DFT results

zinc-blende AlP, at 1.5 gigapascals / PBEsol / calculated band gap 1.42 eV [measured: AlP (F-43m) at ambient pressure: band gap = 2.45 eV (300 K, indirect absorption edge)]
Al8Se7S in Pm / PET-OMAD-S+D3(BJ) (machine-learned potential) (remark: without LO-TO splitting) / highest zone-center phonon frequency 464 cm⁻¹
orthorhombic Ga4AlAs5 in Imm2, [100] axis strained uniaxially by -0.75% / GFN1-xTB (tight binding) / energy relative to the unstrained cell 0.313 meV/atom / uniaxial stress, positive in tension -0.581 GPa
SrBiO2Cl in Cmcm / PBE0@PBE / calculated band gap 5.39 eV [measured: band gap = 3.5 eV (powder)]
cubic TiO2 in Fd-3m / PBEsol / density 1.826 g/cm³ / mean distance to the nearest neighbour 1.806 Å / lattice constant a 8.344 Å / shortest distance from Ti to another atom 1.806 Å [measured: TiO2 (rutile, P42/mnm): density = 4.26 g/cm³ (white pigment)]
orthorhombic Sn2ZnO3 in Cmm2 / PBE+D3 / hole mass (harmonic mean over directions) 0.387 m_e
CoCO3 in R-3c, on the lattice of MnCO3 / PBE / lowest optical phonon at the zone centre (negative if imaginary) 107.8 cm⁻¹
α-Si3N4 / MACE-MPA-0 (machine-learned potential) / volume 10.6 Å³ per atom [measured: volume = 10.49 Å³/atom (diffraction)]